GaAlIn3BP6 [Cm, No. 8]; DFT (r2SCAN) (remark: doubtful: the cell and its end members may not have kept one structure); ΔE_mix vs. Cm GaAl4BP6 and Cm GaIn4BP6: -16.80 meV per atom
Hf4Pt3Au [Pm, No. 6], Hg on the Au site, substituted fraction x = 1/4; PET-OMat-S (machine-learned potential); substitution energy: 1.3 eV
Sc8RuCu2 [C2/m, No. 12], (110) surface, d_slab = 13.4 Å; DFT (r2SCAN); calculated band-gap energy: 0.0 eV
Sr2RuH6 [Fm-3m, No. 225]; DFT (r2SCAN); volume: 12 A^3/atom [measured: volume 12.19 Å³/atom (diffraction)]
GeSi11 [P31m, No. 157], neutral vacancy on the Si sublattice (site 5 of 5), supercell size: 36 atoms, chemical potential limit: Si-rich; hybrid DFT (HSE06) (remark: doubtful: it includes the strain energy of another functional's geometry); E_form: 4.0 eV
spinel MgSc2Se4 [Fd-3m], neutral Se interstitial, 28-atom cell, from the pure elements; rSCAN (remark: doubtful: it includes the strain energy of another functional's geometry); E_form: 1.4 eV
WPd3Cu2 [P4/mmm, No. 123]; DFT (LDA); D(E) averaged from about 0.4 eV below to about 0.4 eV above E_F: 0.659 states/eV per atom
Y3Ag2Al [P-3m1, No. 164], neutral vacancy on the Ag sublattice, periodic cell with 36 atoms; DFT (r2SCAN); average displacement of first-nearest-neighbor atoms away from the defect site: -0.022 Å; maximum change in position of a host atom: 0.118 Å
Ta2WVS8 [P3m1, No. 156], As on the S site (site 6 of 8), substituted fraction x = 1/24; DFT (r2SCAN); D(E) averaged from about 0.4 eV below to about 0.4 eV above E_F: 0.384 states/eV per atom; DOS spin polarization near E_F: -18.53 %; total spin moment m_s of the cell: 7.114 μ_B; largest atomic spin magnetic moment: 1.018 μ_B
GdPtSi, thin (110)-oriented layer, ca. 7 Å thick; HSEsol; total magnetic moment per atom: 2.4 Bohr magnetons per atom
TaNbCo3Cu [Amm2], W substituting for Ta, 1 in 6; r²SCAN-L; D(E) averaged from about 0.4 eV below to about 0.4 eV above E_F: 1.324 states/eV per atom
LaScCu4 [P6/mmm, No. 191]; PET-OMat-S (machine-learned potential); volume: 18 A^3/atom
K2MgCoH6 [P-3, No. 147], neutral K interstitial, 30-atom supercell, elemental reference states; hybrid DFT (HSE06) (remark: doubtful: it includes the strain energy of another functional's geometry); E_form: 0.6 eV
RaB2SnO6 [R-3, No. 148], neutral vacancy on the Sn sublattice, periodic cell with 40 atoms; r²SCAN+SOC; calculated largest E_g near the Fermi energy: 3.722 eV
Ag4TeO4S [P213, No. 198], Cu on the Ag site (3-fold site), substituted fraction x = 1/16; vdW-DF2 (remark: doubtful: it includes the strain energy of another functional's geometry); substitution energy: 0.2 eV
Bi4S5Se [C2/m, No. 12], (010) surface, d_slab = 8.1 Å; SCAN; calculated band-gap energy: 0.9 eV
Nb3WV2C6 [Pm], neutral Nb vacancy (site 2 of 3), 24-atom cell, from the pure elements; rVV10 (remark: doubtful: it includes the strain energy of another functional's geometry); E_form: 3.0 eV
La2PdGa [P4/mmm, No. 123], (110) surface, d_slab = 7.7 Å; hybrid DFT (HSE06); calculated band-gap energy: 0.0 eV
Sc2Fe3Ir [R-3m, No. 166], neutral Sc-on-Ir antisite defect, periodic cell with 24 atoms; DFT (r2SCAN); average displacement of first-nearest-neighbor atoms away from the defect site: 0.033 Å; maximum change in position of a host atom: 0.084 Å
MgLaRhGe2 [I-4m2, No. 119]; DFT (r2SCAN); unit-cell parameter a: 4.209 Å; cell length c: 11.18 Å
Tl2InBiBr6 [R3, No. 146], neutral H interstitial, periodic cell with 30 atoms; DFT-PBEsol; total spin moment m_s of the cell: 1 μ_B; largest atomic spin magnetic moment: 0.079 μ_B
TaNO [C2/m, No. 12], (001) surface, d_slab = 19.2 Å; DFT-PBEsol; CBM depth below vacuum: 4.4 eV
SrGa2Se2Te2 [Cccm, No. 66], Sb on the Se site, substituted fraction x = 1/8; DFT-PBEsol; total spin moment m_s of the cell: 1 μ_B; largest atomic spin magnetic moment: 0.274 μ_B
trivanadium tetrasulfide [C2/m, No. 12]; DFT-PBEsol (remark: not the ground state); volume: 15 A^3/atom [measured: volume 15.62 Å³/atom (diffraction)]
AgAl4InSe8 [P-42m, No. 111]; DFT-PBEsol; speed of sound (shear waves, polycrystal): 1.961 km s⁻¹; θ_D from the mean sound velocity: 223.5 K
W3MoS6Se2 [Imm2, No. 44]; evGW0@PBEsol; calculated largest E_g near the Fermi energy: 1.247 eV; calculated energy gap between occupied and unoccupied states: 1.247 eV
Ag4Cu3Al [R3m, No. 160], (11-20) surface, d_slab = 7.0 Å; DFT (r2SCAN); calculated band-gap energy: 0.0 eV
Fe14ZnGe [Cmmm], neutral Fe vacancy (site 1 of 6), 32-atom cell, from the pure elements; DFT (r2SCAN); E_form: 2.1 eV
NbNiCuAl [F-43m, No. 216], (110) surface, d_slab = 8.5 Å; DFT-PBEsol; D(E) averaged from about 0.2 eV below to about 0.2 eV above E_F: 0.567 states/eV per atom
Ga2AlN3 [Cc], Cd substituting for Al, 1 in 6; RS-DDH; calculated largest E_g near the Fermi energy: 2.670 eV; calculated energy gap between occupied and unoccupied states: 0.000 eV; total spin moment m_s of the cell: 1 μ_B; largest atomic spin magnetic moment: 0.206 μ_B [measured: Ga2AlN3 (alloy, P63mc): band gap 4.09 eV (film, photoluminescence peak)]
perovskite YVO3 [Pnma, No. 62], (001) surface, d_slab = 10.4 Å; DFT-PBEsol; surface energy σ: 1.5 J/m^2
Nb5V [C2/m, No. 12]; DFT-PBEsol; D(E) averaged from about 0.2 eV below to about 0.2 eV above E_F: 1.516 states/eV per atom